rhombohedral Sb (biaxially strained by +3% in the (10-10) plane) was studied in GGA-PBEsol (remark: without LO-TO splitting), where its ω_max(Γ) equals 144 cm^-1. In the lab, unstrained Sb (R-3m) shows a highest zone-centre phonon of 155.8 cm⁻¹ (single crystal, 7 K, femtosecond pump-probe reflectivity).
ordered CoPSe0.25S0.75 (R3) (biaxially strained by -1.2% in the (10-10) plane) was studied in GGA-PBEsol (remark: without LO-TO splitting), where its ω_max(Γ) equals 467 cm^-1.
Within r²SCAN, ordered Ge0.5Si0.5O2 (Cmmm) (under an applied pressure of 16 GPa) is found to have a mean atomic volume of 8.1 A^3/atom.
Hf2RuRh (Fm-3m) was studied in MS-PBEl, where its formation energy equals -0.85 eV per atom.